First-principles data

According to r²SCAN, monoclinic Sc<sub>4</sub>GeSe<sub>3</sub> (P2/c) has an area-averaged γ of the equilibrium crystal shape (ECS) of 0.63 J m-2, a flatness of the equilibrium crystal habit of 1.02, a Wulff shape elongation of 1, a sphericity Ψ of the equilibrium particle shape of 0.81 and an E<sub>form</sub> (5 nm NP) of -1.543 eV/atom.
According to r²SCAN, rhombohedral ScCrO<sub>3</sub> (R3c) has a shear modulus of elasticity of 98 GPa and a Young modulus of 253 GPa.
At the r²SCAN level, a monoclinic La<sub>4</sub>AgO<sub>7</sub>(111) slab (C2/m) shows a VBM depth below vacuum of 4.71 eV.
According to r²SCAN, a hexagonal HfTiZnN(0001) slab (P6<sub>3</sub>mc) (slab: large) has a r²SCAN ΔE<sub>ads</sub>(F) of -2.816 eV.
According to r²SCAN, the (211) surface of half-Heusler LiZnAs (F-43m) has a γ<sub>surf</sub> of 0.76 J m-2.
According to r²SCAN+rVV10, monoclinic Ba<sub>2</sub>Bi<sub>2</sub>O<sub>5</sub> (P2<sub>1</sub>/c) has a mass per unit volume of 7.79 g/cm3, an energy above the lowest-energy combination of other phases of -37 meV atom⁻¹ and a cohesive energy (E<sub>coh</sub>) of 4.80 eV/atom.
At the r²SCAN level, rhombohedral Ca<sub>7</sub>Ce<sub>8</sub>Re<sub>8</sub>CuH<sub>48</sub> (R3m) (remark: the magnetic order is undecided) shows a largest site-resolved magnetic moment of 0.88 μB, a saturation magnetization of 0.10 T and an energy change from FM to the most stable non-FM ordering of 1 meV per magnetic atom.
According to r²SCAN, a rhombohedral MgHfO<sub>3</sub>(11-26) slab (R3c) has a γ<sub>surf</sub> of 1.89 J m-2.
Experiment gives NiTiO3 (R-3) a saturation moment per atom of 0.446 μB (in a saturating field, 1.5 K, pulsed-field magnetisation). At the r²SCAN+U level, LiNbO3-type NiTiO<sub>3</sub> shows a net magnetic moment μ of 0.00 Bohr magnetons per atom.
At the DD-r²SCANH with spin-orbit coupling level, triclinic ScMoO<sub>4</sub> (P-1) shows a bandgap difference (lowest direct − fundamental, DD-r2SCANH) of 0.01 eV.
According to the study of a defect (r²SCAN, against HSE06's band edges), Ni<sub>i</sub> in monoclinic Ba<sub>2</sub>Y<sub>2</sub>O<sub>5</sub> (C2/m) has a ΔE<sub>f</sub> of the defect at midgap under optimal growth conditions for its formation of 1.70 eV and a formation energy of the interstitial with the Fermi level at midgap, referenced to the pure element of 1.70 eV.
According to GGA-PBEsol, trigonal BaLaPd<sub>2</sub>Sb<sub>2</sub> (P-3m1) has a shear modulus of elasticity of 28 GPa and a Young modulus of 74 GPa.
At the r²SCAN level, a neutral Cr vacancy in MgInCrSe4 (Imma) (Cr-rich) shows a formation energy of 4.70 eV.
According to r²SCAN, against HSE06's band edges, Cu<sub>i</sub> in rhombohedral Bi<sub>3</sub>ScO<sub>6</sub> (R-3) has an E<sub>C</sub> − E<sub>D</sub> of 0.93 eV, an acceptor charge transition level referenced to the VBM of 2.54 eV and a depth of the defect's deepest level from the nearer band edge of 1.31 eV.
When Y4Al2O9 (P21/c) is measured, the density is 4.497 g/cm³ (ceramic, 99.5% dense, spark plasma sintered at 1800 C, Archimedes). According to HSE, monoclinic Y<sub>4</sub>Al<sub>2</sub>O<sub>9</sub> (P2<sub>1</sub>/c) has a calculated minimum direct band gap of 6.09 eV, a calculated band gap with SOC of 6.04 eV, a mass per unit volume of 4.53 g/cm3 and an energy above the lowest-energy combination of other phases of 13 meV atom⁻¹.
According to r²SCAN, orthorhombic Cs<sub>2</sub>ZnTe<sub>2</sub> (Ibam) has a bulk modulus of 16 GPa.
At the r²SCAN level, a tetragonal TiTaN(001) slab (P4/nmm) (remark: on (001), next to Ti) shows a dissociative adsorption barrier of gas-phase CO<sub>2</sub> (r2SCAN) of 0.176 eV, an energy barrier for CO<sub>2</sub> dissociation from the molecularly adsorbed state (r²SCAN) of 0.63 eV, a CO<sub>2</sub> dissociation TS energy (r2SCAN) of 0.18 eV and a r2SCAN energy of CO<sub>2</sub> fragments coadsorbed on neighboring sites of -0.37 eV.
At the r²SCAN+rVV10 level, orthorhombic K<sub>2</sub>LiAlP<sub>2</sub> (Ibam) shows a bulk modulus of 34 GPa.
At the HSE level, triclinic YAl<sub>7</sub>Si<sub>16</sub>O<sub>40</sub>(O<sub>2</sub>)<sub>4</sub> (P1) shows a calculated E<sub>g</sub> of 5.44 eV.
According to r²SCAN, cubic Ca<sub>2</sub>Ir<sub>2</sub>O<sub>7</sub> (Fd-3m) has a ΔH<sub>f</sub> of -1.79 eV/atom.
At the revTPSS level, D03 Ta<sub>3</sub>W shows a ΔH<sub>f</sub> of -0.04 eV/atom.
At the a hydrogen-like model (on r²SCAN's band mass) level, interstitial Al in Mg3BN3 (P63/mmc) (remark: a hydrogen-like estimate) shows an E<sub>C</sub> − E<sub>D</sub> of 0.07 eV.
At the r²SCAN level, the (212) surface of LiTi7Al24 (P4/mmm) shows a γ<sub>surf</sub> of 1.70 J m-2.
At the r²SCAN level, monoclinic BaP<sub>2</sub> (P2<sub>1</sub>/c) shows a shear modulus of elasticity of 23 GPa and a Young modulus of 57 GPa.